Simulation summary

According to LDA+U, monoclinic NiGe2F6 (C2/m) (remark: doubtful) has an average electron effective mass of 3.30 m_0. At the HSE12s level, Ag3AlS4 (Pc) shows a calculated bandgap of 0.00 eV. At the r²SCAN level, tetragonal lead iron tantalate (P4/mmm) (-3.6% biaxial strain in the (110) plane) (remark: not the ground state) shows an a-axis lattice constant of 3.974 Å, a unit-cell edge length c of 7.812 Å, a D_calc of 10.08 g/cm^3, an average nearest-neighbor distance of 2.096 Å, a min. Fe–1NN distance of 1.970 Å and a longest Fe–X distance (X = first-shell neighbor) of 1.987 Å. In experiments on LuTe (Fm-3m), the volume is 26.48 Å³/atom (diffraction). At the MACE-MPA-0 (machine-learned potential) level, hexagonal lutetium monotelluride (P-6m2) shows an average volume per atom of 27.7 Å³ per atom. When unstrained ZrB12 (D2f (UB12 type), Fm-3m) is measured, the density is 3.63 g/cm³ (X-ray density). When unstrained ZrB12 (cubic, Fm-3m) is measured, a = 7.408 Å. At the r²SCAN level, cubic zirconium dodecaboride (Fm-3m) (+1.2% biaxial strain in the (111) plane) shows an a-axis lattice constant of 7.446 Å, a D_calc of 3.556 g/cm^3, an average nearest-neighbor distance of 1.775 Å, a min. Zr–1NN distance of 2.755 Å, a longest Zr–X distance (X = first-shell neighbor) of 2.776 Å and a lattice strain perpendicular to the (111) planes of -0.221 %. At the LDA level, rhombohedral In2BiSe (R-3m) shows a ΔE_f of -0.18 eV per atom. At the PBEsol+DMFT level, monoclinic divanadium pentasulfide (P2_1/m) shows a max. long-lived d moment (PM state) of 0.058 μ_B, a largest instantaneous d-shell moment m_inst of 1.744 μ_B and a m*/m_band of 1.183. According to GGA-PBEsol, tetragonal ZnPb4S3Se2 (I4/mmm) has a minimum optical phonon frequency ω_min at the Γ point (imaginary modes negative) of -146.1 cm^-1. At the GGA-PBEsol level, monoclinic Ca2CdO2I2 (C2/m) shows an average volume per atom of 23.1 Å³ per atom. At the r²SCAN level, trigonal In2Al4N3As3 (P3m1) (+1.5% shear strain between [0001] and [1-100]) shows an electronic DOS in a window of about ±0.4 eV centered on the Fermi energy of 0.069 states/eV per atom, an E(ε) − E(0) of 0.452 meV atom⁻¹ and a shear stress of 0.540 GPa. According to HSE06+D3, C4H10Cl2N10Zn (C2/c) (+3.6% biaxial strain in the (001) plane, other dimensions held) has a calculated bandgap of 5.73 eV. According to r²SCAN, orthorhombic Ta2Zn (Fmmm) (+2% uniaxial strain along [010], other dimensions held) has a reflectance R at λ = 589 nm of 50.99 %, a refractive index at a wavelength of 589 nm of 3.002, an extinction coefficient κ (λ = 589 nm) of 2.913, a refractive index at a wavelength of 193 nm of 1.535 and an extinction coefficient κ (λ = 193 nm) of 2.331. At the GGA-PBEsol level, trigonal potassium hexafluororhenate(IV) (P-3m1) shows a total magnetic moment per atom of 0.33 μB per atom. According to HSE, rhombohedral BiAlO3 (R3c) (+2.4% uniaxial strain along [11-20]) has an average electron effective mass of 0.35 m_0. At the LDA level, trigonal Co2AsO6 (P-31m) (remark: doubtful: it includes the strain energy of another functional's geometry) shows a ΔE_f of -1.37 eV per atom. At the PET-OMAD-S (machine-learned potential) level, monoclinic CsAgCdS2 (P2/c) shows a ΔE_f of -0.70 eV per atom. According to GGA-PBEsol, trigonal V6N (P-31m) has an average volume per atom of 12.1 Å³ per atom. According to MVS, monoclinic YWAs3 (P2_1/m) (-0.5% biaxial strain in the (001) plane) has an energy at which optical absorption first reaches 10 per micrometre of 0.696 eV, a reflectance R at λ = 589 nm of 39.47 %, a refractive index at a wavelength of 589 nm of 2.684, an extinction coefficient κ (λ = 589 nm) of 2.041, a refractive index at a wavelength of 193 nm of 1.627 and an extinction coefficient κ (λ = 193 nm) of 1.633. According to B3LYP, tetragonal MgZnHg2Te4 (I-42m) has a calculated bandgap of 1.18 eV. In experiments on unstrained CaAuBi (F-43m), the volume is 26.80 Å³/atom (diffraction). At the GGA-PBEsol level, hexagonal CaAuBi (P6_3mc) (-1.5% biaxial strain in the (0001) plane) shows an average volume per atom of 25.0 Å³ per atom. According to MACE-MPA-0 (machine-learned potential), Mg6GeO8 (Fm-3m) (-0.8% biaxial strain in the (001) plane) has an E(ε) − E(0) of 1.053 meV atom⁻¹ and an average in-plane normal stress (+ tensile, − compressive) of -2.105 GPa. At the r²SCAN level, BaRuCoO6 (P-31m) shows an electronic DOS in a window of about ±0.4 eV centered on the Fermi energy of 0.451 states/eV per atom, a spin polarization near E_F of -48.44 % and a maximum spin magnetic moment on a single atom of 1.135 μ_B. According to rSCAN, orthorhombic Co3Ir3Al5Ge (Cmm2) has a total magnetic moment per atom of 0.17 μB per atom. According to WC, trigonal LaTiPt2Ge2 (P-3m1) has an electronic DOS in a window of about ±0.2 eV centered on the Fermi energy of 0.646 states/eV per atom.